Simulation summary

Crystal & Symmetry & Functional & Remark & Result & observed \\
\hline
BaZnCr2O8 & R-3 & DFT (r2SCAN) & - & quadrupole coupling size (Zn) 1.07 MHz; highest NQR line (Zn) 0.321 MHz; field gradient Vzz (Cr) 2.68 ×10²¹ V/m²; field gradient's asymmetry (Cr) 0.00; quadrupole coupling size (Cr) 9.71 MHz; highest NQR line (Cr) 4.85 MHz & - \\
C18H34CoN4O14 & P-1 & r2SCAN+rVV10 & - & elastic constant (C44) 10.1 GPa; elastic constant (C55) 6.0 GPa; elastic constant (C66) 6.4 GPa; elastic constant (C14) -1.5 GPa; elastic constant (C15) -0.8 GPa; elastic constant (C16) -1.4 GPa & - \\
Pd6Sn2Te & P-62m & DFT (r2SCAN) & - & plasma frequency 4.83 eV; rms Fermi velocity 6.84 ×10⁵ m/s; resistivity times mean free path 15.8 ×10⁻¹⁶ Ω m²; lowest plasma frequency 4.53 eV; highest plasma frequency 4.97 eV; resistivity times mean free path along best axis 15.3 ×10⁻¹⁶ Ω m² & - \\
BaLaIr & P-3m1 & r2SCAN+rVV10 & - & unscreened plasma energy of free electrons 3.01 eV; least unscreened plasma energy over polarisations 2.69 eV; lowest plasmon 10.45 eV; sunlight absorbed by an opaque piece 55 %; daylight through a 10 nm film 56 %; width of hyperbolic range 0.00 eV & - \\
PbZr3O4F6 & Fm-3m & DFT (r2SCAN) & - & mean Bader charge (Pb) 1.58 e; mean Bader charge (Zr) 2.78 e; mean Bader charge (O) -1.30 e; mean Bader charge (F) -0.79 e & - \\
CaPmReN4 & P2_1/m & DFT (r2SCAN) & - & volume 18.6 Å³/atom & - \\
Na3FeO3 & Cc & r2SCAN+U & - & volume 13.7 Å³/atom & volume = 14.05 Å³/atom (diffraction) \\
LaCu2AlGe & P4/nmm & DFT (r2SCAN) & metallic, and in good metals electrons carry most of the heat & bulk over shear modulus 1.70; longitudinal sound speed 5.15 km/s; transverse sound speed 2.95 km/s; mean sound speed 3.28 km/s; Debye temperature 371 K; minimum lattice thermal conductivity 0.89 W/(m K) & - \\
rhombohedral Cr2Se3 & - & DFT (r2SCAN) & - & electrons per atom (filled shells, Cr 3d) 4.7; band centre from the Fermi level (filled shells, Cr 3d) -2.39 eV; electrons per atom (filled shells, Se 4p) 4.6; band centre from the Fermi level (filled shells, Se 4p) -3.11 eV & - \\
2H-ZnS & - & GW (G0W0 from r2SCAN) & - & computed band gap 3.77 eV & band gap = 3.91 eV (2H, 2 K, gap at Gamma) \\
SrCaPtGa & Amm2 & DFT (r2SCAN) & - & electrons per atom (filled shells, Pt 5d) 9.3; band centre from the Fermi level (filled shells, Pt 5d) -3.21 eV; electrons per atom (filled shells, Ga 4s) 1.6; band centre from the Fermi level (filled shells, Ga 4s) -6.29 eV; electrons per atom (filled shells, Ga 4p) 2.9; band centre from the Fermi level (filled shells, Ga 4p) -2.12 eV & - \\
Zr2NiRuBi2 & I-42d & DFT (r2SCAN) & - & mean Bader charge (Zr) 1.52 e; mean Bader charge (Ni) -0.88 e; mean Bader charge (Ru) -1.27 e; mean Bader charge (Bi) -0.45 e & - \\